Computed values

trigonal CdZnS2 [No. 156], in the unit cell of CdZnSe2 by PBEsol => c33 80.92 GPa, c44 21.33 GPa
S [P3221] by revPBE+D3(BJ) (remark: doubtful: it relaxed to a cell whose proportions differ from the given one's by over 8%) => c33 134.1 GPa, c44 24.55 GPa, Poisson's ratio (Hill) 0.247, isotropic aggregate VP 4.091 km/s, transverse wave speed cT in a polycrystalline solid 2.372 km/s, Debye temperature (elastic) 281.8 K [experimental value: S (Fddd): Debye temperature 165 K (for 0 to 10 K); S (amorphous, glassy): Poisson's ratio 0.379 (273 K)]
tetragonal SnTi3S8 [No. 81] by PBEsol => c33 34.34 GPa, c44 13.60 GPa, Poisson's ratio (Hill) 0.258, isotropic aggregate VP 3.292 km/s, transverse wave speed cT in a polycrystalline solid 1.881 km/s, Debye temperature (elastic) 213.7 K
YIn2GaO6 [P-6m2] by PBE => c33 209.3 GPa, c44 54.62 GPa, Poisson's ratio (Hill) 0.357, isotropic aggregate VP 5.835 km/s, transverse wave speed cT in a polycrystalline solid 2.754 km/s, Debye temperature (elastic) 387.0 K
trigonal YGaN2 [No. 156] by PBEsol => c33 180.2 GPa, c44 29.88 GPa, Poisson's ratio (Hill) 0.368, isotropic aggregate VP 5.798 km/s, transverse wave speed cT in a polycrystalline solid 2.650 km/s, Debye temperature (elastic) 363.8 K
Mg2SSe [P3m1] by PBEsol => c33 82.43 GPa, c44 13.99 GPa
GaAlN2 [R3m] by PBEsol => c33 419.2 GPa, c44 44.38 GPa
tetragonal Th2Al [No. 140] by PBEsol => c33 88.74 GPa, c44 42.26 GPa, Poisson's ratio (Hill) 0.318, isotropic aggregate VP 3.371 km/s, transverse wave speed cT in a polycrystalline solid 1.743 km/s, Debye temperature (elastic) 193.5 K
tetragonal CsAlF4 (cesium tetrafluoroaluminate) [No. 119] by LDA => c33 41.91 GPa, c44 21.85 GPa, Poisson's ratio (Hill) 0.332, isotropic aggregate VP 3.567 km/s, transverse wave speed cT in a polycrystalline solid 1.790 km/s, Debye temperature (elastic) 233.2 K
Al3NP2 [P3m1] by r2SCAN => c33 252.7 GPa, c44 49.68 GPa, Poisson's ratio (Hill) 0.282, empirical-model Hv 8.314 GPa, isotropic aggregate VP 8.385 km/s, transverse wave speed cT in a polycrystalline solid 4.622 km/s
CuAu-type InGaP2 by LDA => c33 120.1 GPa, c44 54.53 GPa, Poisson's ratio (Hill) 0.280, empirical-model Hv 6.334 GPa, isotropic aggregate VP 5.460 km/s, transverse wave speed cT in a polycrystalline solid 3.019 km/s
tetragonal CuIn4 [No. 139] by PBE => c33 46.41 GPa, c44 0.43 GPa
trigonal CdZnTe2 [No. 156] by PBEsol => c33 86.89 GPa, c44 14.70 GPa, Poisson's ratio (Hill) 0.326, isotropic aggregate VP 3.424 km/s, transverse wave speed cT in a polycrystalline solid 1.739 km/s, Debye temperature (elastic) 184.7 K
wurtzite cadmium selenide by PBEsol+D3(BJ) => c33 95.53 GPa, c44 11.92 GPa, Poisson's ratio (Hill) 0.401, isotropic aggregate VP 3.715 km/s, transverse wave speed cT in a polycrystalline solid 1.509 km/s, Debye temperature (elastic) 169.4 K [experimental value: C33 83.55 GPa (hexagonal, single crystal, 298 K), C44 13.15 GPa (single crystal, 298 K), Poisson's ratio 0.37, longitudinal speed of sound 3.86 km/s (300 K), transverse speed of sound 1.54 km/s (300 K), Debye temperature 180 K]
CdAs2O6 [P-31m] by PBE => c33 152.1 GPa, c44 35.99 GPa, Poisson's ratio (Hill) 0.302, isotropic aggregate VP 6.039 km/s, transverse wave speed cT in a polycrystalline solid 3.214 km/s, Debye temperature (elastic) 471.6 K
trigonal GaBSb2 [No. 156] by PBEsol => c33 170.5 GPa, c44 35.52 GPa, Poisson's ratio (Hill) 0.263, empirical-model Hv 5.887 GPa, isotropic aggregate VP 4.525 km/s, transverse wave speed cT in a polycrystalline solid 2.568 km/s
In4TeSeS2 [P3m1] by PBE+D3(BJ) => c33 36.99 GPa, c44 8.55 GPa
rhombohedral SiGe [No. 166] by PBEsol => c33 171.0 GPa, c44 50.71 GPa
SnSi2Ge3 [I-4m2] by LDA => c33 126.8 GPa, c44 62.17 GPa
4H diamond (C) [P63/mmc] by WC => c33 1264 GPa, c44 476.6 GPa, Poisson's ratio (Hill) 0.076, empirical-model Hv 79.45 GPa, isotropic aggregate VP 18.03 km/s, transverse wave speed cT in a polycrystalline solid 12.22 km/s [experimental value: C (Fd-3m): transverse speed of sound 12.35 km/s (295 K, Voigt-Reuss-Hill average of measured elastic constants); C (diamond, Fd-3m): Poisson's ratio 0.07 (indenter), microindentation hardness 8000 kgf/mm², or 78.45 GPa (50 g load), longitudinal speed of sound 18000 m/s]
InScO3 [R-3] by PBEsol => c33 233.0 GPa, c44 72.39 GPa, Poisson's ratio (Hill) 0.320, isotropic aggregate VP 6.938 km/s, transverse wave speed cT in a polycrystalline solid 3.569 km/s, Debye temperature (elastic) 517.2 K
2H-gallium antimonide by r2SCAN+D3(BJ) => c33 126.8 GPa, c44 28.59 GPa, Poisson's ratio (Hill) 0.250, empirical-model Hv 5.137 GPa, isotropic aggregate VP 4.266 km/s, transverse wave speed cT in a polycrystalline solid 2.463 km/s [experimental value: GaSb (F-43m): Knoop hardness 450 kgf/mm², or 4.41 GPa (300 K), longitudinal speed of sound 4.26 km/s (298 K), transverse speed of sound 2.52 km/s; GaSb (sphalerite, F-43m): Poisson's ratio 0.3]
wurtzite aluminum nitride by PBEsol => c33 357.3 GPa, c44 110.8 GPa, Poisson's ratio (Hill) 0.253, empirical-model Hv 18.01 GPa, isotropic aggregate VP 10.54 km/s, transverse wave speed cT in a polycrystalline solid 6.059 km/s [experimental value: C33 395 GPa (wurtzite), C44 124 GPa (wurtzite), Poisson's ratio 0.25 (ceramic, hot-pressed), Knoop hardness 1200 kgf/mm² (wurtzite, 300 K), longitudinal speed of sound 11354 m/s (wurtzite), transverse speed of sound 6.27 km/s (ceramic, density 3.23 g/cm3)]
rutile (titanium dioxide) by PBE => c33 476.2 GPa, c44 116.1 GPa, Poisson's ratio (Hill) 0.282 [experimental value: C33 484 GPa (rutile, single crystal, 298 K, adiabatic), C44 123.8 GPa (rutile, single crystal), Poisson's ratio 0.278 (rutile, single crystal, 298 K, Hill average from single-crystal constants, ultrasonic pulse)]